Simulation summary

According to DFT (LDA), tetragonal Cs2CdCl4 (I4/mmm) has a calculated direct band gap of 3.69 eV.
According to r2SCAN+rVV10, a rhombohedral TlCd2Cl7(0001) slab (R-3m) has an IP of 7.9 eV.
According to VASP (PBEsol with hybrid band edges), Ge, doped with 10^20.21 cm⁻³ B, grown at 450 °C (remark: an upper limit) has a compensating charge density (log10 of the value in cm⁻³) of 12.
According to VASP (PBEsol), MoTe2, doped with 10^19.8 cm⁻³ Zr, grown at 800 °C with anion share 0.35 (remark: in holes, at the solubility limit) has a log10 of the doping limit in cm⁻³ of 19.06.
According to RPBE, the (001) surface of Pt5InP (P4/mmm) has a RPBE adsorption energy of COOH of -0.44 eV, a RPBE adsorption energy of HCOO of -0.53 eV and a RPBE adsorption energy difference (COOH minus HCOO) of 0.10 eV.
According to DFT-r2SCAN, CaY2Cu4 (Immm) has a mass density of 5.39 g cm⁻³, an energy relative to the most stable decomposition products of 47 meV/atom, an energy of cohesion of 3.86 eV per atom and a total density of states (TDOS) at EF of 0.73 per eV per atom.
At the VASP (PBEsol with hybrid band edges) level, germanium-doped GaAs with a dopant concentration of 10^16.4 cm⁻³, annealed at 350 °C after growth at 550 °C, an anion share of 0.8 and a hydrogen partial pressure of 10^−3.5 bar shows a compensating charge density (log10 of the value in cm⁻³) of 16.1 and a μ − μ_sat of -0.462 eV.
At the r2SCAN+rVV10 level, BeInF5 (P-1) shows a conduction-band density of states effective mass of 0.68 m_0, a m*e along the lightest axis of 0.61 m_0, an effective electron mass mn* in the direction of largest mass of 0.78 m_0, an energy separation to the next conduction band at the CBM of 2.79 eV, a DOS effective mass md* for holes of 6.37 m_0 and a lowest hole effective mass in any crystal direction of 5.84 m_0.
According to DFT-PBE, CuAu-I-type MnNi has a mass density of 8.07 g cm⁻³, an energy relative to the most stable decomposition products of -45 meV/atom, an energy of cohesion of 4.48 eV per atom and a total density of states (TDOS) at EF of 0.21 per eV per atom.
At the VASP (PBEsol) level, 4H-SiC, doped with 10^17 cm⁻³ Ga, grown at 2000 °C with anion share 1 shows a log₁₀(p/cm⁻³) of 16.73, a compensating charge density (log10 of the value in cm⁻³) of 14.17 and a μ − μ_sat of -1.32 eV.
According to r2SCAN+rVV10, BaSeS (C2/m) has a ΔHf of -1.6 eV per atom.
According to DFT-r2SCAN, Si: the Si(001) surface with 1 F, 1 Si and 1 H added, structure 3e5430 has a relative energy (starting structure = 0) of -1.49 eV.
At the r2SCAN+rVV10 level, kagome metal CsTi3Bi5 shows a volume per atom of 30 Å³ per atom.
According to DFT-r2SCAN, β-ZrNCl has an ion-clamped dielectric constant (r²SCAN) of 5.17. Measurements on ZrNCl (R-3m) find an electronic permittivity of 5 (in the basal plane, optical reflectivity).
At the PET-MAD, by classical dynamics level, hexagonal Na3WO4I (P63mc) (element: Na, temperature: 600, vacancies: 2) (remark: an upper limit) shows a base-10 logarithm of the sodium tracer diffusivity D* (or its upper bound) at 600 K and 2% vacancies on the Na sublattice, by MD using a universal MLIP of -6.68 cm²/s and a log₁₀ Na-ion conductivity (or upper bound) at 600 K with 2% Na vacancies from MD with a universal interatomic potential of -2.01 S/cm.
At the DFT-r2SCAN level, trigonal Lu4Pd3 (P-3) shows a volume per atom of 22 Å³ per atom.